First-principles data

W3MoO12 (P4/mmm); DFT (r2SCAN) (remark: doubtful: it includes the strain energy of another functional's geometry); formation energy -2.21 eV atom⁻¹
tetragonal La$_2$AuAgSb$_4$ (#115); DFT (r2SCAN); formation energy -0.87 eV atom⁻¹
AlScCl6 (R3); PET-OMat-S+D3(BJ) (machine-learned potential); formation energy -2.12 eV atom⁻¹
rhombohedral LuGaO$_3$ (#161); DFT-PBE; formation energy -2.61 eV atom⁻¹
trigonal HfWCN (#156); DFT-PBEsol; formation energy -0.74 eV atom⁻¹
trigonal MoVC$_2$ (#164); MACE-MPA-0 (machine-learned potential); formation energy -0.16 eV atom⁻¹
trigonal ordered Ga$_{0.5}$Al$_{0.5}$N (#156), P3m1 order with 17% unlike pairs; DFT (LDA) (remark: doubtful: it includes the strain energy of another functional's geometry); formation energy -1.44 eV atom⁻¹
trigonal ZrWN$_2$ (#164); DFT (LDA) (remark: doubtful: it includes the strain energy of another functional's geometry); formation energy -1.21 eV atom⁻¹
tetragonal Pt$_4$AgZnIn$_2$ (#123); PET-OMat-S (machine-learned potential); formation energy -0.40 eV atom⁻¹
AuI (P63mc); MACE-MPA-0+D3(BJ) (machine-learned potential); formation energy -0.10 eV atom⁻¹; vs lab value: AuI (P42/ncm): formation enthalpy = 0.2 kcal/mol (298 K)
WMoSe4 (Pmn21); PBE+D3(BJ); formation energy -0.51 eV atom⁻¹
tetragonal Fe$_3$Ni$_2$ (#139); PET-OMat-S (machine-learned potential); formation energy 0.05 eV atom⁻¹
monoclinic Hf$_4$CN$_3$ (#12), started as C2/m (form 1); DFT-PBE; formation energy -1.72 eV atom⁻¹
orthorhombic ordered NbW$_{0.5}$Mo$_{0.5}$O$_4$ (#47); DFT-PBE (remark: doubtful: it includes the strain energy of another functional's geometry); formation energy -2.14 eV atom⁻¹
tetragonal ordered PbS$_{0.25}$Se$_{0.75}$ (#123); DFT (r2SCAN); formation energy -0.67 eV atom⁻¹
orthorhombic RhAuGe$_2$ (#31); PET-OMAD-S (machine-learned potential); formation energy -0.28 eV atom⁻¹
monoclinic InGaAlN$_3$ (#8); MACE-MPA-0 (machine-learned potential); formation energy -0.60 eV atom⁻¹
Mg2Mn3AlSe8 (R-3m); DFT-PBEsol; formation energy -0.66 eV atom⁻¹
wurtzite InSb, started as Cmc21; r²SCAN+SOC; formation energy -0.24 eV atom⁻¹; vs lab value: InSb (F-43m): formation enthalpy = -30.5 kJ/mol
cubic NiCo$_2$S$_4$ (#227); DFT (LDA); formation energy -0.74 eV atom⁻¹
tetragonal Pd$_5$CdSe (#123); r²SCAN+rVV10; formation energy -0.33 eV atom⁻¹
NaAuCl2 (Amm2); DFT-PBEsol; formation energy -0.79 eV atom⁻¹
orthorhombic CuTaO$_3$ (#63); r²SCAN+rVV10 (remark: doubtful: it relaxed to a cell whose proportions differ from the given one's by over 8%); formation energy -2.12 eV atom⁻¹
SrPbTi2O6 (I-42m); vdW-DF2 (remark: doubtful: it includes the strain energy of another functional's geometry); formation energy -3.05 eV atom⁻¹